DFT results

Within MACE-MPA-0 (machine-learned potential), Ba3SrO2Br4 in Cm is found to have a volume per atom of 32 Å3/atom.
Co4HfZrSi4 in #12 ((010)-plane biaxial strain: +2%) was studied in PBEsol, where its volume per atom equals 13 Å3/atom.
Within PET-OMat-S (machine-learned potential), CsY2CAs in #99 is found to have a volume per atom of 35 Å3/atom.
CeLaRu4 in F-43m (at 4 GPa) was studied in PBEsol, where its volume per atom equals 17 Å3/atom.
ordered In0.5Ga0.5Se in #160 ((0001)-plane biaxial strain: +1%) was studied in LDA, where its volume per atom equals 26 Å3/atom.
Within SevenNet-l3i5 (machine-learned potential), Te2MoO9 in #65 is found to have a volume per atom of 15 Å3/atom.
Within r²SCAN, BaWO4 in #141 is found to have a volume per atom of 19 Å3/atom.
When SiO2 (P3221) is measured, the volume is 12.55 Å³/atom (diffraction). Within PBE+D3(BJ), alpha-quartz SiO2 in P3221 is found to have a volume per atom of 13 Å3/atom.
Ge2Ga2Se5 in #164 was studied in LDA, where its volume per atom equals 21 Å3/atom.
Within PBEsol, KNaCr2Se4 in #12 (ferromagnetically ordered) is found to have a volume per atom of 21 Å3/atom.
ordered Zr0.5Ti0.5N in #123 ((100)-plane biaxial strain: +1.5%) was studied in r²SCAN, where its volume per atom equals 11 Å3/atom.
When LiIn (Fd-3m) is measured, the volume is 19.53 Å³/atom (diffraction). Within MACE-MPA-0 (machine-learned potential), LiIn in #166 is found to have a volume per atom of 22 Å3/atom.